First-principles data

RuAl<sub>2</sub>B<sub>6</sub> (R-3m, No. 166), R-3m-ordered, unlike-pair fraction 42%
functional: GGA-PBE
crystallographic density D<sub>x</sub>: 4.749 g/cm^3
average nearest-neighbor distance: 1.935 Å
lattice parameter a: 5.190 Å
c lattice constant: 19.77 Å

HfTi2N3 (P-3m1)
functional: PET-MAD-S 1.6 (machine-learned potential)
G<sub>H</sub>: 148.7 GPa
E<sub>VRH</sub>: 368.7 GPa
elastic stiffness c11: 416.6 GPa
elastic stiffness c12: 121.7 GPa
elastic stiffness c13: 161.3 GPa
elastic stiffness c33: 400.1 GPa

WMoN2 (Imm2), +3.6% biaxial strain in the (001) plane
functional: PET-OMat-S (machine-learned potential)
atomic volume: 10.7 Å³/atom

Hf2SiGe (Pmmm), on the lattice of Ti2SiGe
functional: DFT-LDA
remark: doubtful
average v<sub>F</sub>: 6.129 10⁵ m/s

Mo (Im-3m, No. 229)
functional: revPBE
near-Fermi-level density of states (DOS, window half-width ≈ 0.2 eV): 0.638 states/eV per atom
average v<sub>F</sub>: 7.591 10⁵ m/s

AgNO<sub>3</sub> (R-3c, No. 167)
functional: GGA-PBEsol
remark: without LO-TO splitting
highest phonon wavenumber at q = 0 (without LO–TO splitting): 1308 cm-1

NiAs-type PtBi (P63/mmc)
functional: GGA-PBE
near-Fermi-level density of states (DOS, window half-width ≈ 0.2 eV): 0.502 states/eV per atom
average v<sub>F</sub>: 8.457 10⁵ m/s
directionally averaged bare plasma frequency: 6.978 eV
in-plane Drude plasma frequency: 7.256 eV
Drude plasma energy ħω_p along the c axis: 6.386 eV
ρ<sub>0λ</sub> averaged over transport directions: 9.986 10⁻¹⁶ Ω m²

PbBi2SnO6 (R32), at 5 GPa
functional: PBE0@PBE
calculated smallest valence-to-conduction band gap at the same k-point: 2.291 eV

Cs<sub>2</sub>AuInCl<sub>6</sub> (Pmn2<sub>1</sub>, No. 31), under 8 GPa
functional: GGA-PBE
remark: doubtful
shortest center-to-vertex distance in the Cl coordination polyhedron: 2.355 Å

CoSi (Pnma)
functional: GGA-PBE
remark: doubtful: it includes the strain energy of another functional's geometry
formation enthalpy: -0.48 eV atom⁻¹
measured: CoSi (FeSi type, P213): formation enthalpy = -24 kcal/mol

cubic perovskite PbTiO<sub>3</sub>, under 6 GPa
functional: GGA-PBE
remark: without LO-TO splitting
highest phonon wavenumber at q = 0 (without LO–TO splitting): 494 cm-1
measured: PbTiO3 (tetragonal, P4mm) at ambient pressure: highest zone-centre phonon = 794 cm⁻¹ (single crystal, A1(LO3) mode, Raman)

rock-salt LiCl (Fm-3m), +4.5% biaxial strain in the (110) plane
functional: DFT-LDA
remark: doubtful
harmonic mean of the directional hole effective masses: 1.044 m_0

Sr2HfSnO6 (C2/m)
functional: HSE06@PBE
calculated smallest valence-to-conduction band gap at the same k-point: 5.972 eV

Ti<sub>6</sub>TaVC<sub>4</sub> (Cm, No. 8), under 6 GPa
functional: DFT-LDA
near-Fermi-level density of states (DOS, window half-width ≈ 0.4 eV): 0.644 states/eV per atom

ScCuS<sub>2</sub> (P3m1, No. 156), under 3 GPa
functional: r²SCANh
calculated bandgap energy: 1.73 eV
measured: ScCuS2 (P3m1) at ambient pressure: band gap = 2.05 eV (powder, diffuse reflection spectroscopy)

ordered In<sub>0.25</sub>Al<sub>0.75</sub>Sb (R3m, No. 160)
functional: PET-OMAD-S (machine-learned potential)
atomic volume: 30.4 Å³/atom